C15 TiCo2 (space group Fd-3m) by HSE06 hybrid DFT → theoretical band gap 0.0 eV
HfAg2 (space group P6/mmm) by r2SCAN+SOC → DOS near E_F (about ±0.2 eV) 0.584 states/eV per atom, mean carrier speed at the Fermi energy 5.529 10⁵ m/s
MgSe (space group R3m) by DFT (PBEsol) → second-order elastic constant C33 71.95 GPa, second-order elastic constant C44 13.46 GPa, Poisson's ratio from the Hill-averaged bulk and shear moduli 0.360, polycrystalline longitudinal sound velocity 4.545 km s⁻¹, transverse acoustic velocity v_T in polycrystalline form 2.123 km s⁻¹, θ_D from elastic constants 239.8 K
Zr3PtRh2Zn3 (space group P-62m, No. 189) by r2SCAN meta-GGA → min. optical phonon freq. at Γ (imag. as negative) 88.86 cm-1
KScTe2 (space group P63/mmc, No. 194), at the lattice parameters of RbScTe2 by DFT-LDA (remark: without LO-TO splitting) → highest phonon wavenumber at q = 0 (without LO–TO splitting) 245 cm-1
C15 NbCo2 (space group Fd-3m), +3% uniaxial strain along [111] by r2SCAN meta-GGA → min. optical phonon freq. at Γ (imag. as negative) -82.34 cm-1
Ba5S4Se (space group C2/m) by PET-OMat-S (machine-learned potential) → min. optical phonon freq. at Γ (imag. as negative) 57.54 cm-1
Cd4ZnSeTe4 (space group R3m) by r2SCAN meta-GGA → formation energy -0.6 eV per atom
Ba2LuAsO6 (space group Fm-3m, No. 225) by DFT (PBEsol) → Voigt–Reuss–Hill shear modulus 95.91 GPa, polycrystalline Young's modulus (Hill) 238.6 GPa, Poisson's ratio from the Hill-averaged bulk and shear moduli 0.244, polycrystalline longitudinal sound velocity 6.042 km s⁻¹, transverse acoustic velocity v_T in polycrystalline form 3.516 km s⁻¹
Pt4Sb (space group I4/m, No. 87) by PET-MAD-S 1.6 (machine-learned potential) → formation energy -0.1 eV per atom
Tl2PBi (space group I-42d, No. 122) by TASK → theoretical band gap 0.0 eV
CsRbMg2Sb2 (space group P4mm, No. 99) by vdW-DF3-opt1 (remark: without LO-TO splitting) → highest phonon wavenumber at q = 0 (without LO–TO splitting) 256 cm-1
Zr2MoAu (space group Fm-3m, No. 225) by HSE12s → DOS near E_F (about ±0.2 eV) 0.749 states/eV per atom, mean carrier speed at the Fermi energy 3.993 10⁵ m/s
Sn5GeC4 (space group Imm2, No. 44) by HSE06 hybrid DFT → DOS near E_F (about ±0.4 eV) 0.063 states/eV per atom
Cs2MnCl5Br (space group I4mm, No. 107) by r2SCAN meta-GGA (remark: without LO-TO splitting) → highest phonon wavenumber at q = 0 (without LO–TO splitting) 336 cm-1
Ge4SSe3 (space group R-3m, No. 166) by HSE06 hybrid DFT → cell volume per atom 22 A^3/atom
GaGeSb (space group P-3m1, No. 164) by DFT (PBEsol) → cell volume per atom 27 A^3/atom
WRh5 (space group P-62m, No. 189) by DFT-LDA → cell volume per atom 14 A^3/atom
SrZnAsH (space group P3m1, No. 156) by GW (G₀W₀@HSE06) → theoretical lowest direct band-gap energy E_dir 2.525 eV
Ge2STe (space group I-42d, No. 122) by DFT (PBEsol) → min. optical phonon freq. at Γ (imag. as negative) -78.04 cm-1
PdPtNi2GeSi (space group P4mm, No. 99) by HSE06 hybrid DFT → bulk modulus 205 GPa
Ba4P2O (space group Cmce, No. 64), biaxial ε_∥ = -0.5%, (001) plane by r2SCAN meta-GGA (remark: without LO-TO splitting) → highest phonon wavenumber at q = 0 (without LO–TO splitting) 386 cm-1
K2CdSiO4 (space group I-4, No. 82) by G0W0+BSE → binding energy E_b of the lowest-energy direct exciton 0.951 eV, optical gap (lowest bright exciton) 4.965 eV, index of refraction at 589 nm (excitons included) 1.702
ScVO4 (space group P2/c, No. 13) by MN12-L → theoretical lowest direct band-gap energy E_dir 2.730 eV; vs experimental value: ScVO4 (I41/amd): optical gap 3.49 eV (77 K, lowest band of the luminescence excitation spectrum)
Mg3N2 (space group R-3c, No. 167) by r2SCAN meta-GGA (remark: without LO-TO splitting) → highest phonon wavenumber at q = 0 (without LO–TO splitting) 572 cm-1
YZrSn4 (space group F-43m) by SOGGA11 (remark: without LO-TO splitting) → highest phonon wavenumber at q = 0 (without LO–TO splitting) 198 cm-1
CsRb2NbSe3Te (space group Cm, No. 8), uniaxially strained by +1% along [010] by PET-OMat-S (machine-learned potential) → cell volume per atom 42 A^3/atom
Au4H4SeS3 (space group Cm, No. 8), (100) in-plane biaxial strain of -2.4%, no out-of-plane cell relaxation by r2SCAN+D3(BJ) → theoretical lowest direct band-gap energy E_dir 1.573 eV
NaNbO3 (space group P4mm) by HSE06 hybrid DFT → theoretical band gap 3.1 eV; vs experimental value: NaNbO3 (Pbcm): optical gap 3.5 eV (at an unstated temperature, by electron energy-loss spectroscopy, on a polycrystal)
K2HfWO6 (space group Fm-3m, No. 225) by DFT (PBEsol) → min. optical phonon freq. at Γ (imag. as negative) 121.1 cm-1, mean clamped-ion dielectric constant 5.343, directionally averaged long-wavelength refractive index 2.312, optical anisotropy Δn (n_e − n_o) 0.000
SrIrFeB2 (space group I-4m2) by r2SCAN meta-GGA (remark: without LO-TO splitting) → highest phonon wavenumber at q = 0 (without LO–TO splitting) 666 cm-1
MgHg2Be2ZnS6 (space group Cm, No. 8) by HSE06 hybrid DFT (remark: doubtful: it includes the strain energy of another functional's geometry) → energy relative to the composition-weighted average of MgHg2Zn3S6 and MgHg2Be3S6 in their Cm forms 4.001 meV/atom